Simulation summary

At the LAK level, NiCrBaAs2 in I-4m2, #119 (pressurized to 8 GPa) (remark: doubtful) shows a DOS near E_F (about ±0.2 eV) of 0.252 states/eV per atom, a spin polarisation near the Fermi level of 95.86 % and a maximum site-projected spin moment of 2.925 μB.

At the HSE06 hybrid DFT level, NbCuO3 in C2/m, #12 (under biaxial strain of +1.5% in the (100) plane) shows a calculated minimum direct energy gap of 2.430 eV, an elastic strain energy of 1.970 meV atom⁻¹ and a half-trace of the in-plane stress tensor (compression negative) of 1.525 GPa. In experiments on unstrained NbCuO3 (C2/m), the smallest direct gap is 2.09 eV (powder, diffuse reflectance).

At the r2SCAN meta-GGA level, In2RhCoO8 in P-1, #2 shows an average nearest-neighbor distance around Co (CN = 6) of 1.860 Å.

According to PET-OMAD-S (machine-learned potential), ordered Sc0.5In0.5N in R-3m, #166 (under biaxial strain of +2.4% in the (0001) plane) has a volume of 12.3 Å^3/atom.

At the DFT (PBEsol) level, Rh4SbAs3Se4 in R3, #146 (remark: doubtful) shows a static dielectric constant κ of 27.5.

According to vdW-DF2, CuNbTi in P4/nmm, #129 has a heat of formation of -0.08 eV atom⁻¹.

According to DFT-LDA, PtSiP2 in P-4m2, #115 has a C13 of 119.4 GPa, a C33 of 233.3 GPa, a C44 of 52.79 GPa, a Poisson's ratio (Voigt–Reuss–Hill average) of 0.358, a polycrystalline longitudinal elastic wave velocity v_l of 5.281 km s⁻¹ and a transverse acoustic velocity v_T in polycrystalline form of 2.481 km s⁻¹.

According to SevenNet-l3i5+D3(BJ) (machine-learned potential), CdSr3S4 in Pm-3m, #221 has a volume of 25.4 Å^3/atom.

According to HSE06 hybrid DFT, Hg4Zn4Se3S5 in P1 has a harmonic mean of the directional hole effective masses of 0.297 m_0 and an E_mix (ref. HgZnS2 and HgZnSe2, both Pna21) of 2.163 meV atom⁻¹.

At the r2SCAN meta-GGA level, half-Heusler IrZrAs shows a volume of 19.2 Å^3/atom.

According to SevenNet-0 (machine-learned potential), SnCu2MgSe4 in I-4, #82 (shear strain of +1.5% between the [110] and [001] directions) has an elastic strain energy of 0.328 meV atom⁻¹ and a shear stress of 0.285 GPa.

According to HSE06 hybrid DFT, Pt2B in Pnnm, #58 has a volume of 12.9 Å^3/atom.